Simulation summary

Ga4SbAs3 in P-43m, on the lattice of In4SbAs3 / PBE (remark: doubtful; without LO-TO splitting) / highest optical phonon frequency at Γ: 184 cm-1
trigonal copper gallium oxide CuGaO2 in P3m1 / HSE06 / calculated bandgap energy: 0.00 eV [experiment: CuGaO2 (phase not stated): optical gap = 3.6 eV (direct absorption edge, at F and L points)]
HfSnO4 in P-4m2 / PBE / E_f: -2.43 eV per atom
hexagonal tantalum niobium carbide TaNb2C3 in P-6m2 / PBEsol / near-Fermi-level density of states (DOS, window half-width ≈ 0.2 eV): 0.837 states/eV per atom
cubic perovskite CsSnI3, +1% uniaxial strain along [001] / r2SCAN / average volume per atom: 49.0 A^3/atom [experiment: unstrained CsSnI3 (Pnma): volume = 43.59 Å³/atom (300 K, diffraction)]
tetragonal barium ruthenium niobium oxide Ba2RuNbO6 in P4/mmm, +3% biaxial strain in the (110) plane / MS2 / near-Fermi-level density of states (DOS, window half-width ≈ 0.2 eV): 0.201 states/eV per atom / spin polarization near the Fermi level: -75.86 % / largest on-site spin moment: 0.830 μ_B / strain-induced change in total energy: 22.25 meV per atom / average in-plane stress (tensile positive): 8.717 GPa
rhombohedral K4ZnCSe in R3m / PET-OMat-S (machine-learned potential) / E_f: 0.00 eV per atom
GeTe, sheet / HSE03 / E_vac − E_VBM: 4.11 eV
rhombohedral LuAgPF in R3m / PBE / average volume per atom: 17.0 A^3/atom
Cd2STe in P3m1 / r2SCAN / calculated bandgap energy: 0.48 eV
NaNiO2 in P21/c / AM05 / net spin moment: 0.25 μB per atom
monoclinic scandium aluminum gallium nitride Sc3AlGaN5 in Cm / PET-OMat-S (machine-learned potential) / E_f: -1.38 eV per atom
hexagonal tungsten sulfide WS2 in P63/mmc, -0.5% biaxial strain in the (0001) plane / PBE+D3(BJ) (remark: without LO-TO splitting) / highest optical phonon frequency at Γ: 440 cm-1 [experiment: unstrained WS2 (P63/mmc): highest zone-centre phonon = 438.3 cm⁻¹ (powder, 300 K, infrared reflectance)]
tetragonal lead aluminum hafnium oxide PbAl2HfO6 in P4/mmm, at 6 GPa / r2SCAN / electron effective mass m*: 0.56 m_0
tetragonal potassium platinum chloride K2PtCl4 in P4/mmm / PBEsol / calculated bandgap energy: 1.84 eV
trigonal GaAl2 intermetallic in P-3m1, -2.4% biaxial strain in the (0001) plane / LDA (remark: doubtful: the k-mesh, or the interpolation on it, may be too coarse) / average volume per atom: 15.7 A^3/atom
tetragonal sodium manganese zinc oxide Na2Mn4Zn2O7 in P42/mnm / r2SCAN / largest on-site spin moment: 4.340 μ_B
LiSi2N3 in Cmc21 / LDA / hole eff. mass (directional harmonic avg.): 2.529 m_0
cubic GeTiO3 / PBEsol / softest optical mode frequency at q = 0 (negative if unstable): -242.4 cm-1 / average high-frequency dielectric constant: 9.737 / mean long-wavelength refractive index: 3.120 / extraordinary minus ordinary refractive index: 0.000
monoclinic vanadium chloride VCl2 in C2/m, -1% biaxial strain in the (001) plane / LDA / largest on-site spin moment: 2.843 μ_B
Cs2HfCl6 in Fm-3m / r2SCAN / polycrystalline Poisson's ratio ν (Hill average): 0.271 / polycrystalline longitudinal sound velocity: 2.311 km/s / transverse acoustic velocity vT in polycrystalline form: 1.295 km/s / Debye temperature from elastic wave velocities: 135.1 K
monoclinic H3TeCCl3 in P21/c, -2% uniaxial strain along [010] / rev-vdW-DF2 / strain-induced change in total energy: 0.238 meV per atom / uniaxial stress (+ tensile, − compressive): -0.139 GPa
Fe5Co3Pt2 in P4/mmm / PBEsol / near-Fermi-level density of states (DOS, window half-width ≈ 0.2 eV): 0.785 states/eV per atom / spin polarization near the Fermi level: -56.40 % / largest on-site spin moment: 2.941 μ_B
orthorhombic Cs2PtBr3F3 in Fmm2 / PBEsol (remark: without LO-TO splitting) / highest optical phonon frequency at Γ: 540 cm-1
orthorhombic Al3B5N8 in Pmm2 / PBE0@PBE / calculated bandgap energy: 4.97 eV
orthorhombic potassium aluminum ruthenium oxide KAlRu2O6 in Imm2, +0.5% biaxial strain in the (001) plane / r2SCAN / strain-induced change in total energy: 0.409 meV per atom / average in-plane stress (tensile positive): 1.436 GPa
hexagonal titanium tantalum aluminum carbide TiTa8AlC6 in P-6m2 / r2SCAN / net spin moment: 0.08 μB per atom
ZrPCl in P-4m2, at 0.5 GPa / HSE06 / calculated bandgap energy: 1.29 eV
tetragonal lanthanum lead sulfide La2PbS4 in I-42d, -1.5% uniaxial strain along [110] / PET-MAD-S 1.6+D3(BJ) (machine-learned potential) / average volume per atom: 24.0 A^3/atom
Fe3NiN in Pm-3m / PBEsol (remark: doubtful) / total DOS at the Fermi energy: 0.978 states/eV per atom / spin polarization near the Fermi level: -49.32 %
GeSb2STe3, sheet / HSE06 / calculated bandgap energy: 0.56 eV
hexagonal indium gallium bismuth chloride InGaBiCl in P63mc / PBE+D3(BJ) (remark: doubtful: the gap is so narrow that the bands may be crossed or inverted) / calculated minimum vertical band gap: 0.162 eV